DFT results

compound & space group & case & method & remark & cell volume per atom [A^3/atom] & observed \\
\hline
BaPb2GaO4F & I4/mcm & - & SevenNet-l3i5+D3(BJ) (machine-learned potential) & - & 16.0 & - \\
beta-BMo & Cmcm & under biaxial strain of -0.5% in the (100) plane & PET-MAD-S 1.6 (machine-learned potential) & - & 10.2 & unstrained BMo (I41/amd): volume 10.23 Å³/atom (diffraction) \\
CsPbSb & P6_3mc & - & vdW-DF-C09 & - & 41.9 & - \\
CaReF6 & R-3m & - & TM & - & 12.5 & - \\
Mn4C3O & R-3m & - & r2SCAN meta-GGA & - & 9.1 & - \\
CsH4PtRb & I-4m2 & - & r2SCAN meta-GGA & - & 22.7 & - \\
InNi4SbSn2 & Pmm2 & - & DFT (PBEsol) & - & 16.0 & - \\
In4SeS & R-3m & at 2 GPa & SevenNet-0 (machine-learned potential) & - & 25.9 & - \\
Heusler AlCo2Nb & - & uniaxial strain ε = -1.5% along [001] & PET-OMat-S (machine-learned potential) & - & 13.2 & - \\
HgCdSeTe & R3m & - & DFT-LDA & - & 30.2 & - \\
Al4Ca2CuPt & Amm2 & - & r2SCAN meta-GGA & - & 19.5 & - \\
Fe2Mn5Pd7 & P4/mmm & - & DFT (PBEsol) & not the ground state & 14.2 & - \\
K2Pd & P6/mmm & - & rMS-RPBEl & - & 33.2 & - \\
NiSi3Zr2 & Fmmm & - & r2SCAN meta-GGA & - & 15.8 & - \\
CaNNi & P4/mmm & - & r2SCAN meta-GGA & - & 14.9 & CaNNi (P42/mmc): volume 14.98 Å³/atom (diffraction) \\
BHf4P3 & Pm-3m & - & r2SCAN meta-GGA & - & 16.9 & - \\
C5Ti2WZr2 & R3m & uniaxial strain ε = -1% along [0001] & r2SCAN meta-GGA & - & 11.3 & - \\
HfNiGe2 & Pmn21 & -1.5% biaxial strain in the (100) plane & r2SCAN meta-GGA & - & 15.7 & - \\
Au5FeMnPt & Pmm2 & - & HSE06 hybrid DFT & - & 16.8 & - \\
Al2Ga2NP3 & P3m1 & - & DFT (PBEsol) & - & 17.7 & - \\
Br3HgK & Pm-3m & - & PET-MAD-S 1.6 (machine-learned potential) & - & 34.1 & - \\
CoIn3Pd4 & P2/m & under biaxial strain of +1.6% in the (001) plane & PET-OMat-S (machine-learned potential) & - & 16.9 & - \\
Al3GaZr2 & Fmmm & - & MACE-MPA-0 (machine-learned potential) & - & 17.6 & - \\
Sb4Sc2Zn & P-4m2 & - & DFT (PBEsol) & - & 23.4 & - \\
TiCo4Al5 & P4/mmm & - & OFR2 & - & 12.1 & - \\
CCoHo & P4_2/mmc & - & r2SCAN meta-GGA & - & 15.0 & - \\
CdMgS4Zn2 & R3m & under biaxial strain of +1.5% in the (0001) plane & DFT (PBEsol) & - & 21.8 & - \\
δ-AuSn & P6_3/mmc & - & PET-OMat-S (machine-learned potential) & - & 23.9 & volume 22.35 Å³/atom (diffraction) \\
Al2As5BGa2 & Cm & Cm ordering, 53% unlike pairs & r2SCAN meta-GGA & - & 20.8 & - \\
Ta8Ru & I4/mmm & +3% biaxial strain in the (100) plane & r2SCAN meta-GGA & - & 18.0 & - \\
C10H4N2S2 & P-1 & P = 2 GPa & rVV10 & - & 11.1 & C10H4N2S2 (P-1) at ambient pressure: volume 12.78 Å³/atom (173 K, diffraction) \\
As4SSc6Te & C2/m & uniaxial strain ε = -1% along [001] & PET-MAD-S 1.6 (machine-learned potential) & - & 20.7 & - \\